First-principles data

Crystal  Space group  Case  Method  Calculated smallest direct gap [eV]  measured
diamond (C)  -  +1.6% biaxial strain in the (001) plane, other dimensions held  GW (G0W0 from PBE)  6.986  unstrained C (diamond, Fd-3m): smallest direct gap = 7.5 eV (approximate)
In3P2As  I-4m2  -  DFT-HSE06  1.094  -
K2AgBiCl6  Fm-3m, #225  -  HSE06@PBE  3.906  -
ordered In0.5Ga0.5N  P3m1, #156  -  PBE0  2.105  In0.5Ga0.5N (alloy, wurtzite, P63mc): band gap = 1.75 eV (film, 295 K, optical absorption)
rhombohedral Al4C3  -  -  DFT-HSE06  2.936  -
ZrO2  P42/nmc  +3% biaxial strain in the (001) plane, other dimensions held  GW (G0W0 from PBE)  5.066  ZrO2 (tetragonal, P42/nmc): smallest direct gap = 5.87 eV (film, nanostructure, 5 nm layers in Al2O3 nanolaminate, Al2O3 absorption subtracted, optical transmission and reflection)
InGaP2  P3m1  -  HSE06@PBE  1.411  Ga0.5In0.5P (alloy, F-43m): band gap = 1.9 eV (298 K, direct, random alloy (disordered Ga/In))
LiBr  Fm-3m  on the lattice of LiCl  LDA (VWN)  5.870  unstrained LiBr (NaCl structure, Fm-3m): band gap = 7.95 eV